{"compound": "Co2AuSn", "space_group": "P4/mmm", "system": "+1% biaxial strain in the (100) plane", "method": "DFT (PBEsol)", "density of states N(E) averaged over approximately E_F ± 0.2 eV [states/eV per atom]": 0.820, "mean Fermi speed [10⁵ m/s]": 1.974, "spin polarization around the Fermi energy [%]": -65.14, "largest single-site spin moment (m_max) [μB]": 0.673, "ΔE vs. the undeformed cell [meV atom⁻¹]": 2.571, "mean biaxial stress (tension positive) [GPa]": 2.807}
{"compound": "Na4Cu2PSb", "space_group": "Amm2", "method": "hybrid DFT (HSE06)", "computed smallest valence-to-conduction band gap at the same k-point [eV]": 1.330}
{"compound": "N", "space_group": "P-1", "method": "rev-vdW-DF2", "remark": "doubtful", "directional harmonic mean hole mass ⟨1/m_h*⟩⁻¹ [m_0]": 5.077}
{"compound": "ordered Sn2.5Si0.5Pb2", "space_group": "Cm", "method": "DFT (PBEsol)", "density of states N(E) averaged over approximately E_F ± 0.2 eV [states/eV per atom]": 0.162}
{"compound": "TiV2NiSi2 (titanium vanadium nickel silicide)", "space_group": "R-3m", "system": "-1.5% biaxial strain in the (0001) plane", "method": "DFT (r2SCAN)", "(0001) out-of-plane strain [%]": 1.466}
{"compound": "IrPt5 intermetallic", "space_group": "C2/m", "system": "at 12 GPa", "method": "DFT (r2SCAN)", "density of states N(E) averaged over approximately E_F ± 0.2 eV [states/eV per atom]": 1.411}
{"compound": "α-V2O5", "space_group": "Pmmn", "method": "DFT (PBEsol)", "computed smallest valence-to-conduction band gap at the same k-point [eV]": 2.041, "expt.": "smallest direct gap = 2.3 eV (powder, diffuse reflectance)"}
{"compound": "Al2CoIr2ReTi2", "space_group": "P-4m2", "method": "hybrid DFT (HSE06)", "remark": "doubtful", "mean atomic volume [Å³ per atom]": 13.9}